DFT results

At the PET-OMat-S (machine-learned potential) level, HfTiVN₃ (space group I4mm, no. 107) shows an E_f of -1.5 eV/atom.
According to r²SCAN, MnCoAlSi (space group F-43m) has a mean magnitude of the group velocity on the Fermi surface of 3.504 10⁵ m/s.
At the GGA-PBEsol level, Sn₄Ge₃C (space group P4̄3m, no. 215) (+2.4% [111] uniaxial strain, lateral dimensions fixed) shows an energy relative to the unstrained structure of 4.707 meV per atom and a uniaxial stress σ (positive in tension) of 2.677 GPa.
According to PBE+D3, wurtzite indium antimonide has a V/N of 35 Å^3/atom. Experimentally, InSb (F-43m) has a volume of 33.98 Å³/atom (diffraction).
According to revPBE+D3(BJ), Sb2SSeTe (space group R3m) (remark: doubtful) has a directional harmonic mean hole mass ⟨1/m_h*⟩⁻¹ of 0.205 m_0.
According to GGA-PBE, Cd₃B₂Sn₃C₂ (space group P6̄m2, no. 187) ((0001) in-plane biaxial strain of +0.8%) has an energy relative to the unstrained structure of 1.185 meV per atom and an avg. in-plane stress (+ = tension) of 1.319 GPa.
According to r²SCAN, LiZn₂O₃ (space group C2/c, no. 15) has a distance from lithium to the closest atom in its first coordination shell of 2.100 Å and a d_max from Li to its first coordination shell of 2.137 Å.
At the GGA-PBEsol level, ordered In₀.₅Al₀.₅N (space group P3m1, no. 156) ((0001) in-plane biaxial strain of +1%) (remark: without LO-TO splitting) shows a highest-frequency Γ mode without LO–TO splitting of 697 cm^-1.
According to PET-OMat-S (machine-learned potential), AlB₃N₂Sb₂ (space group P3m1, no. 156) (pressurized to 1 GPa) has a V/N of 14 Å^3/atom.
According to GGA-PBE, an isolated sheet of germanium selenide (-0.5% in-plane biaxial strain) (remark: doubtful) has a conduction band minimum below the vacuum level of 3.3 eV.
According to HSE06@PBE, Sr2Br3I (space group P-6m2) has a calculated lowest direct band-gap energy E_dir of 4.184 eV.
According to Stillinger-Weber (force field), Hg4S2SeTe (space group P3m1) has a K_0 of 55 GPa.
According to vdW-DF-C09, WMoO6 (space group Pmc21) (+1.5% biaxial strain in the (001) plane) has a calculated band gap of 1.5 eV.
According to GGA-PBEsol, ordered Ba₀.₅Ca₀.₅TiO₃ (space group Cm, no. 8) (remark: doubtful: it relaxed to a cell whose proportions differ from the given one's by over 8%) has a V/N of 12 Å^3/atom.
According to MACE-MPA-0 (machine-learned potential), ordered Ba₀.₅Sr₀.₅ZrO₃ (space group Fm3̄m, no. 225) has a K_0 of 153 GPa.
According to LDA, Zn6SnO8 (space group Fm-3m) has a calculated density of 6.908 g/cm^3, an average nearest-neighbor distance of 2.085 Å, an a-axis length of 8.501 Å and a ⟨d⟩ from the Sn site to its 6 NNs of 2.038 Å.